First-principles data

Q: What does DFT-r2SCAN give for titanium diantimonide (TiSb2) (space group I4/mcm)?
A: The bulk elastic modulus is 94 GPa.
Experimentally, TiSb2 (I4/mcm) has a bulk modulus of 91 GPa (CuAl2-type, resonant ultrasound spectroscopy).

Task: estimate the r2SCAN+rVV10 result for ClFN2Ti2 (space group P21/m).
Answer: bulk elastic modulus 53 GPa

Task: estimate the r2SCAN+rVV10 result for ordered K0.5Li0.5NbO3 (space group P-3).
Answer: bulk elastic modulus 58 GPa

Q: What does r2SCAN+rVV10 give for alpha-sodium cobalt oxide?
A: The bulk elastic modulus is 164 GPa.

Task: estimate the DFT-r2SCAN result for Ag3Y (space group I4/mmm).
Answer: bulk elastic modulus 84 GPa

Q: What does DFT-PBE give for CrO3V (space group R-3)?
A: The bulk elastic modulus is 206 GPa.

Task: estimate the DFT-r2SCAN result for B4Co3Ni (space group Pmm2).
Answer: bulk elastic modulus 308 GPa

Task: estimate the DFT-r2SCAN result for ThCuAsO (space group P4/nmm).
Answer: bulk elastic modulus 134 GPa

Task: estimate the r2SCAN+rVV10 result for γ-CuBr (space group F-43m).
Answer: bulk elastic modulus 53 GPa
Experimentally, it has a bulk modulus of 36.6 GPa (powder, high-pressure neutron diffraction).

Task: estimate the DFT-r2SCAN result for B2Ti2Zn (space group Cmmm).
Answer: bulk elastic modulus 177 GPa

Task: estimate the DFT-r2SCAN result for LiSnY (space group P63/mmc).
Answer: bulk elastic modulus 57 GPa

Task: estimate the DFT-r2SCAN result for RhPd4Zn5 (space group P4/m) (no spin).
Answer: bulk elastic modulus 169 GPa

Q: What does DFT-r2SCAN give for Mg2Pd3Zn2Pb (space group P63/mmc) (no spin)?
A: The bulk elastic modulus is 74 GPa.

Q: What does DFT-PBE give for Os3Rh (space group Pm-3m)?
A: The bulk elastic modulus is 362 GPa.

Q: What does r2SCAN+U give for Al2MnNiO6 (space group R-3)?
A: The bulk elastic modulus is 226 GPa.

Task: estimate the r2SCAN+rVV10 result for Ba2Ca2OSb2 (space group I4/mmm).
Answer: bulk elastic modulus 45 GPa